First-principles data

| Crystal | Symmetry | experimental value | Theory | Remark | Highest zone-center phonon frequency [cm-1] |
|---|---|---|---|---|---|
| Ba$_{3}$MnSb$_{2}$O$_{9}$ | No. 164 | - | r²SCAN+U | without LO-TO splitting | 687 |
| Ag3TiS4 | P-43m | - | r²SCAN+rVV10 | has imaginary modes; without LO-TO splitting | 409 |
| Cs3BAs2 | C2/c | - | r²SCAN+rVV10 | without LO-TO splitting | 1000 |
| Ba$_{3}$Al$_{2}$F$_{12}$ | No. 58 | - | r2SCAN meta-GGA | without LO-TO splitting | 686 |
| ScCrTeO$_{6}$ | No. 163 | - | r²SCAN+U | without LO-TO splitting | 750 |
| BaCuScSeS2 | Cmcm | - | r2SCAN meta-GGA | without LO-TO splitting | 310 |
| Tl$_{2}$SiF$_{6}$ | No. 225 | highest zone-centre phonon = 690 cm⁻¹ (powder, ATR infrared spectroscopy) | r2SCAN meta-GGA | without LO-TO splitting | 713 |
| Sr$_{3}$Cu$_{2}$Sc$_{2}$O$_{5}$Se$_{2}$ | No. 139 | - | r2SCAN meta-GGA | without LO-TO splitting | 748 |
| LaTa$_{3}$O$_{9}$ | No. 12 | - | r2SCAN meta-GGA | has imaginary modes; without LO-TO splitting | 974 |
| NH$_{4}$Gd(C$_{2}$O$_{4}$)$_{2}$·H$_{2}$O | No. 13 | - | r²SCAN+rVV10 | without LO-TO splitting | 3559 |
| CaSc$_{2}$HfS$_{6}$ | No. 146 | - | r2SCAN meta-GGA | without LO-TO splitting | 355 |
| Li$_{3}$(N$_{2}$H$_{4}$)(BH$_{4}$)$_{3}$ | No. 4 | - | r2SCAN meta-GGA | has imaginary modes; without LO-TO splitting | 3490 |
| defect chalcopyrite CdGa$_{2}$Se$_{4}$ | No. 82 | highest zone-centre phonon = 257 cm⁻¹ (single crystal, room-temperature Raman) | r²SCAN+rVV10 | without LO-TO splitting | 259 |
| LaCuOSe | No. 129 | - | r2SCAN meta-GGA | without LO-TO splitting | 442 |
| tetragonal SrTiO$_{3}$ | No. 140 | SrTiO3 (cubic perovskite, Pm-3m): highest zone-centre phonon = 546 cm⁻¹ (earlier experimental reports) | r2SCAN meta-GGA | has imaginary modes; without LO-TO splitting | 835 |
| Sr$_{2}$RhSbO$_{6}$ | No. 14 | - | r2SCAN meta-GGA | without LO-TO splitting | 718 |